When tetragonal Ge2IrLaZn in P4/nmm is calculated with r2SCAN, the magnetic moment is 0.00 μB/atom.
We ran r2SCAN+rVV10 on trigonal lead metaantimonate in P-31m and found that its calculated band gap is 2.54 eV. Experimentally, it has an optical gap of 3.54 eV (taking the edge as indirect, at an unstated temperature, by diffuse reflectance, on a powder).
We ran r2SCAN+rVV10 on orthorhombic KCl·H2O in Pmma and found that its density is 1.70 g/cm³, its energy above competing phases is 29 meV/atom and its cohesive energy is 3.48 eV/atom.
When HfO2: monoclinic HfO2 with 1 F, 3 O and 1 Si added, and 1 Hf removed, in charge state −1, structure a2db5b is calculated with our DFT code (PBEsol), the energy from the start is -1.61 eV.
We ran our DFT code (PBE, 216 sites) on the NV⁻ defect with Sn(side) in 3C-SiC strained by (+2, +2, −2)% and found that its zero-field splitting D is 858.4 MHz, its contact coupling a of ¹³C at C1 is 74.1 MHz and its dipolar coupling b of ¹³C at C1 is 18.8 MHz.
When tetragonal aluminum antimonate in P-421m is calculated with HSE06, the calculated least direct gap is 3.66 eV.
When a (10-10) slab of wurtzite aluminium phosphide in P63mc (against: water) is calculated with r2SCAN+rVV10, the semilocal ionisation energy is 5.91 eV and the semilocal electron affinity is 3.68 eV.
When C-doped GaP (10^17 cm⁻³) grown at 900 °C with an anion share of 0 is calculated with VASP (PBEsol) (remark: an upper limit), the log10 of the compensating charge per cm³ is 12.
We ran HSE06 on tetragonal CaO6Sr2Te in I4/m and found that its calculated least direct gap is 5.46 eV.
When a (0001) slab of rhombohedral Cd2Cl6Hg in R-3m is calculated with r2SCAN+rVV10, the ionization potential is 7.89 eV.
We ran r2SCAN on rhombohedral CuSb2Se4Tl in R3m and found that its formation energy is -0.28 eV/atom.
We ran r2SCAN on NbSiAs in P4/nmm and found that its density is 6.69 g/cm³, its energy above competing phases is -73 meV/atom, its cohesive energy is 5.30 eV/atom and its states at Fermi level is 0.18 per eV per atom.